Cs4ZrSnI12 (space group R-3m, No. 166) by rev-vdW-DF2 (remark: doubtful: it includes the strain energy of another functional's geometry) → ΔEf -1.41 eV/atom
Nb2CuAl (space group Pmmm, No. 47) by r2SCAN meta-GGA → density 7.282 g/cm³, average nearest-neighbor distance ⟨dNN⟩ 2.743 Å, lattice parameter a 2.844 Å, cell length b 4.005 Å, unit cell dimension c 5.531 Å, Nb-site bond length averaged over the 12 nearest neighbours 2.814 Å
MgTiO3 (space group C2/m, No. 12), +3% biaxial strain in the (001) plane by MACE-MPA-0+D3(BJ) (machine-learned potential) → lowest optical phonon frequency at Γ (imaginary shown as negative) 66.41 cm^-1
Mg6Zn2CN (space group P4/mmm, No. 123), +1.6% biaxial strain in the (100) plane by WC → DOS within ~0.2 eV of EF 0.332 states/eV per atom
Ba4HfZrTi2O12 (space group Amm2, No. 38), -1% biaxial strain in the (100) plane by DFT (PBE) → atomic volume 14.0 Å³ per atom
PdCu5Sn2 (space group Pm, No. 6), +0.5% uniaxial strain along [100] by DFT (PBEsol) → atomic volume 14.2 Å³ per atom
Cu2FeSnS4 (space group Fmm2, No. 42), +3% biaxial strain in the (001) plane by LAK → maximum spin magnetic moment on a single atom 3.434 μB
LaHg2 (space group P6/mmm, No. 191) by rVV10 (remark: doubtful) → average Fermi velocity 5.041 10⁵ m/s
Si (space group C2/m, No. 12), +3.6% uniaxial strain along [100], other dimensions held by GFN1-xTB (tight binding) → calculated min. direct gap 0.522 eV; vs expt.: unstrained Si (phase not stated): smallest direct gap = 3.4 eV (4.2 K, at the Γ point)
GeSi2O6 (space group C222, No. 21), -1.5% biaxial strain in the (001) plane by DFT (PBE) → electron effective mass m* 0.54 m_e
Pb6S5Se (space group C2/m, No. 12), +3% biaxial strain in the (001) plane by DFT (PBEsol) → calculated VBM–CBM gap 0.00 eV
Ga2NP (space group P3m1, No. 156) by DFT (PBE) → atomic volume 16.1 Å³ per atom
In4AsN3 (space group P-43m, No. 215), +1.5% uniaxial strain along [111] by DFT (PBE) → strain energy 1.451 meV atom⁻¹, uniaxial stress (tension positive) 1.875 GPa
PtCo3GeS2 (space group R-3m, No. 166), on the lattice of PtCo3SnS2 by DFT (PBEsol) → DOS within ~0.2 eV of EF 0.947 states/eV per atom, spin polarisation near the Fermi level -34.77 %, maximum spin magnetic moment on a single atom 0.906 μB
Hf2WMoN4 (space group P4mm, No. 99), on the lattice of Hf2ZrMoN4 by DFT (PBE) → average nearest-neighbor distance ⟨dNN⟩ 2.156 Å, W-site bond length averaged over the 6 nearest neighbours 2.263 Å
Cu7Zn (space group P2/m, No. 10), +1.6% biaxial strain in the (001) plane by DFT (PBE) → density of states at the Fermi energy 0.282 states/eV per atom, strain energy 4.435 meV atom⁻¹, half-trace of the in-plane stress tensor (compression negative) 3.727 GPa
Fe2Co3Ni3 (space group P-4m2, No. 115) by EAM (force field) → shear modulus (VRH average) 60.32 GPa, Young's modulus (Voigt–Reuss–Hill average) 160.7 GPa, c11 193.2 GPa, c12 143.7 GPa, c13 143.1 GPa, c33 193.0 GPa
SbB2N3 (space group Cmcm) by rev-vdW-DF2 → atomic volume 11.2 Å³ per atom
TiBiFe2O6 (space group R3, No. 146) by DFT (PBEsol) → DOS within ~0.2 eV of EF 0.784 states/eV per atom, spin polarisation near the Fermi level 19.40 %, maximum spin magnetic moment on a single atom 3.614 μB
rock-salt LuS by SevenNet-l3i5 (machine-learned potential) → atomic volume 19.5 Å³ per atom; vs expt.: volume = 18.85 Å³/atom (diffraction)
ZrTiO4 (space group Pmn21), +2% biaxial strain in the (001) plane by DFT (PBE) → atomic volume 19.4 Å³ per atom
CdHgSe2 (space group P3m1, No. 156), -1.2% uniaxial strain along [1-100] by PET-OMAD-S (machine-learned potential) (remark: without LO-TO splitting) → highest-frequency Γ mode without LO–TO splitting 181 cm^-1
PdNiSi2 (space group Pmn2_1, No. 31) by DFT (PBEsol) → DOS within ~0.2 eV of EF 0.251 states/eV per atom
GaAlB2N4 (space group Amm2, No. 38), +1% uniaxial strain along [100] by DFT (PBEsol) → calculated min. direct gap 3.118 eV